{"formula": "copper(II) sulphide", "sg": "#194", "xc": "PET-MAD-S 1.6 (machine-learned potential)", "enthalpy of formation [eV per atom]": -0.16, "experiment": "CuS (covellite, P63/mmc): formation enthalpy = -53.1 kJ/mol (298.15 K)"}
{"formula": "BaCaTe2", "sg": "#123", "case": "keeping the BaSrTe2 lattice", "xc": "TPSSh", "calculated minimum vertical band gap [eV]": 2.323}
{"formula": "As4BeMgSi2", "sg": "#82", "case": "-2% isotropic strain within the (001) plane", "xc": "mBEEF", "calculated energy band gap [eV]": 1.65}
{"formula": "NbCoNO", "sg": "P4/nmm", "xc": "r²SCAN", "enthalpy of formation [eV per atom]": -0.78}
{"formula": "BiRb2SbSn2", "sg": "#156", "xc": "r²SCAN", "compression modulus [GPa]": 23}
{"formula": "Ga3Mg2Os", "sg": "#166", "xc": "r²SCAN", "calculated density [g/cm^3]": 7.552, "mean nearest-neighbour (NN) spacing [Å]": 2.688, "lattice constant a [Å]": 5.241, "c-axis lattice parameter [Å]": 12.42, "⟨dNN⟩ (Os site, 6-fold coordination) [Å]": 2.564}
{"formula": "AgO2Tl", "sg": "#166", "xc": "SevenNet-0 (machine-learned potential)", "compression modulus [GPa]": 82}
{"formula": "CsF5Mn2", "sg": "#74", "xc": "PBE+U", "enthalpy of formation [eV per atom]": -2.90}
{"formula": "RbKSrCr2O8", "sg": "R3m", "case": "+4.5% biaxial strain in the (0001) plane", "xc": "HSE06", "calculated energy band gap [eV]": 4.49}
{"formula": "Mn6N2SnZn", "sg": "#123", "case": "keeping the Mn6ZnGeN2 lattice", "xc": "r²SCAN", "calculated energy band gap [eV]": 0.00}
{"formula": "Ir2NiSiTi3Zn2", "sg": "#38", "xc": "PBEsol", "electronic density of states near the Fermi level (within about 0.2 eV) [states/eV per atom]": 0.571}
{"formula": "CoNiSi2Ti2", "sg": "#160", "xc": "vdW-DF-cx", "remark": "doubtful: it includes the strain energy of another functional's geometry", "enthalpy of formation [eV per atom]": -0.40}
{"formula": "Al6Ta5", "sg": "#65", "xc": "PBEsol", "average volume per atom [Å³/atom]": 16.3}
{"formula": "Sr2AgBi", "sg": "Fm-3m", "xc": "N12", "remark": "without LO-TO splitting", "top zone-centre optical mode [cm-1]": 118}
{"formula": "Se2SnTe2Zr", "sg": "#10", "xc": "rVV10", "enthalpy of formation [eV per atom]": -0.61}
{"formula": "Hf3ZrC2S2", "sg": "P-6m2", "case": "P-6m2 order with 20% unlike pairs", "xc": "r²SCAN", "calculated density [g/cm^3]": 9.920, "mean nearest-neighbour (NN) spacing [Å]": 2.381, "lattice constant a [Å]": 3.386, "c-axis lattice parameter [Å]": 24.10}
{"formula": "Co3PdPt", "sg": "#160", "case": "ferromagnetic (11-20) planes stacked antiferromagnetically", "xc": "r²SCAN", "magnetic moment per atom [μB per atom]": 0.00}
{"formula": "Co4RhNi", "sg": "P-6m2", "xc": "HSEsol", "magnetic moment per atom [μB per atom]": 1.56}
{"formula": "C54 titanium digermanide", "sg": "#70", "case": "+0.5% isotropic strain within the (010) plane", "xc": "PET-OMAD-S (machine-learned potential)", "average volume per atom [Å³/atom]": 15.6, "experiment": "unstrained TiGe2 (Fddd): volume = 15.97 Å³/atom (diffraction)"}
{"formula": "Mg4O7Zn3", "sg": "#160", "xc": "BLYP", "enthalpy of formation [eV per atom]": -2.30}
{"formula": "Pt2S2Se4Ti", "sg": "#164", "case": "-2% isotropic strain within the (0001) plane", "xc": "r²SCAN+D3(BJ)", "average volume per atom [Å³/atom]": 20.7}
{"formula": "CaGe2O5", "sg": "P-1", "xc": "PBEsol", "direction-averaged hole mass mh (harmonic mean) [mₑ]": 2.711, "optical transition energy (median) [eV]": 9.466}
{"formula": "Sr2RhAl", "sg": "R3m", "xc": "AM05", "electronic density of states near the Fermi level (within about 0.2 eV) [states/eV per atom]": 0.698, "⟨vF⟩ [10⁵ m/s]": 3.902}
{"formula": "H6N4NiO4", "sg": "#12", "xc": "GAM", "optical transition energy (median) [eV]": 5.266}